La5Ga2 (C2/c), (001) surface, 4.3 Å film | hybrid DFT (HSE06) | N(E) within ~0.2 eV of E_F 0.834 states/eV per atom
BaPdIn (P213) | DFT (PBEsol) | Voigt-Reuss-Hill Poisson ratio ν_VRH 0.417 | longitudinal wave velocity of the polycrystalline aggregate 2.765 km s⁻¹ | aggregate shear-wave velocity V_S 1.041 km s⁻¹ | Debye temperature (elastic) 112.7 K
Ba₄Zn₂In (10-11) (#166), t_film = 4.9 Å | DFT (r2SCAN) | mean nearest-neighbour distance 3.294 Å | distance between the top and bottom atomic planes of the slab 4.058 Å | minimum nearest-neighbour distance 3.247 Å
HoAsO4 (I41/amd) | DFT (r2SCAN) | largest local spin magnetic moment μ_spin 3.890 Bohr magnetons
Ti₂₃PbAu₈ (#119) | BEEF-vdW | N(E) within ~0.4 eV of E_F 1.165 states/eV per atom
YNiAl₄Ge₂ (#166) | SevenNet-0 (machine-learned potential) | Hill-averaged shear modulus G_H 25.48 GPa | polycrystalline Young's modulus (Hill) 69.54 GPa | elastic stiffness constant C11 125.2 GPa | elastic stiffness constant C12 66.65 GPa | elastic stiffness constant C13 69.37 GPa | elastic stiffness constant C33 111.4 GPa
HfZr2Cu (P4/mmm), (110) surface, 11.1 Å film | HISS (remark: doubtful: it includes the strain energy of another functional's geometry) | specific surface energy 1.82 J/m^2
WRu₄Al₃ (#139) | optB88-vdW | N(E) within ~0.4 eV of E_F 0.364 states/eV per atom
Nb₃W₃Mo₂ (#166) | DFT (r2SCAN) | N(E) within ~0.4 eV of E_F 0.533 states/eV per atom
YScIn2N4 (I-4m2), (100) surface, 4.7 Å film | N12-SX | ionization potential (IP) 4.11 eV
RbMoTeO6 (P312), (11-20) surface, 10.7 Å film | DFT (LDA) | E_vac − E_CBM 4.86 eV
Zn3Se2Te (C222), neutral Zn vacancy (next to 3 Se and 1 Te), 24-atom cell | DFT (r2SCAN) | mean outward relaxation of the nearest neighbours around the defect -0.092 Å | maximum change in position of a host atom 0.238 Å
ThCr2Si2-type BaRu₂As₂ (101), t_film = 7.8 Å | DFT (PBEsol) | N(E) within ~0.2 eV of E_F 0.984 states/eV per atom
RbCrVCl₆, slab model of the (11-20) surface, roughly 9 Å in thickness, outermost Cl sites occupied by Br | DFT (r2SCAN) | computed band gap 0.18 eV
Sr₂Ca₃Bi₂O₂ (#115) | DFT (r2SCAN) | bulk modulus B 51 GPa
Fe₂Pd₈Au (100) (#12), t_film = 13.2 Å | HSE12 (remark: doubtful) | spin polarization near the Fermi level -30.66 %
Hf₃Zr₂C₂N₃ (#107), neutral carbon-site vacancy (next to 5 Hf and 1 Zr), vs. pure elements, 50 atoms/cell | r2SCAN+SOC (remark: doubtful: it includes the strain energy of another functional's geometry) | energy of formation 1.96 eV
HfMnPd₆ (#194) | DFT (PBEsol) | elastic stiffness constant C13 121.8 GPa | elastic stiffness constant C33 337.1 GPa | elastic stiffness constant C44 61.72 GPa | largest local spin magnetic moment μ_spin 3.849 Bohr magnetons | Voigt-Reuss-Hill Poisson ratio ν_VRH 0.326
InClBr₂ (#5), 2D form, 1-layer | r2SCAN+D3(BJ) | ionization potential (IP) 7.80 eV
delta-Pd₂Al₃, substitutional hafnium on the aluminum site (6-fold site), substitution level 1/27 | HISS | N(E) within ~0.4 eV of E_F 0.196 states/eV per atom
BeHgS₂ (11-20) (#160), t_film = 3.7 Å | DFT (LDA) | E_vac − E_CBM 3.97 eV
InAl₃As₄ (#24), neutral lithium in an interstitial position, vs. pure elements, 32 atoms/cell | hybrid DFT (HSE06) (remark: doubtful: it includes the strain energy of another functional's geometry) | energy of formation 0.62 eV
RaPtBr₃Cl₃ (#8) | hybrid DFT (HSE06) | crystal density 5.008 g/cm^3 | mean nearest-neighbour distance 2.487 Å | length of lattice vector a 8.110 Å | b-axis length 10.35 Å | lattice constant c 6.615 Å | conventional unit-cell parameter β 113.7 deg
Au9Ag2Sn (P4/mmm) | vdW-DF3-opt1 | N(E) within ~0.4 eV of E_F 0.342 states/eV per atom
HfZr5N3 (Cmmm), neutral Zr vacancy (site 4 of 4), 36-atom cell | DFT (r2SCAN) | mean outward relaxation of the nearest neighbours around the defect 0.045 Å | maximum change in position of a host atom 0.184 Å
Ti₄TaAl₂C₃ (#160) | N12 | N(E) within ~0.4 eV of E_F 0.366 states/eV per atom
Ca₂Bi₂Se₅ (#164), substitutional magnesium on the bismuth site, substitution level 1/8 | OFR2 (remark: doubtful: the moment doesn't fit the electron count, so bands are partly filled on this k-mesh) | net magnetic moment of the simulation cell (spin only) 0.545 Bohr magnetons | largest local spin magnetic moment μ_spin 0.059 Bohr magnetons
Ba2BiTaO6 (R-3), Pd substituting for Bi, 1 in 4 | r2SCAN+rVV10 (remark: doubtful: the moment doesn't fit the electron count, so bands are partly filled on this k-mesh) | net magnetic moment of the simulation cell (spin only) 1.75 Bohr magnetons | largest local spin magnetic moment μ_spin 1.260 Bohr magnetons
cubic diamond (C) | TASK | strong-absorption edge at α = 10 × 10⁴ cm⁻¹ 5.854 eV | reflectivity R(λ = 589 nm) 16.65 % | optical constant n at 589 nm 2.378 | extinction coefficient at 589 nm 0.000 | optical constant n at 193 nm 2.822 | extinction coefficient at 193 nm 0.292; vs expt.: refractive index 2.417 (diamond, average index)
fergusonite CaMoO₄ | HISS | computed max. energy gap near E_F 5.896 eV | computed ε(lowest unoccupied) − ε(highest occupied) 5.896 eV; vs expt.: CaMoO4 (tetragonal scheelite, I41/a): band gap 3.79 eV (powder, UV-vis diffuse reflectance)
Mg₂Zn₂S₃Te (#156), neutral magnesium-site vacancy (next to 1 S and 3 Te), 32-atom supercell | DFT (r2SCAN) (remark: doubtful) | computed max. energy gap near E_F 0.863 eV
CaLa₂Pt₂ (#127), neutral interstitial platinum, vs. pure elements, 30 atoms/cell | DFT (r2SCAN) | energy of formation -0.50 eV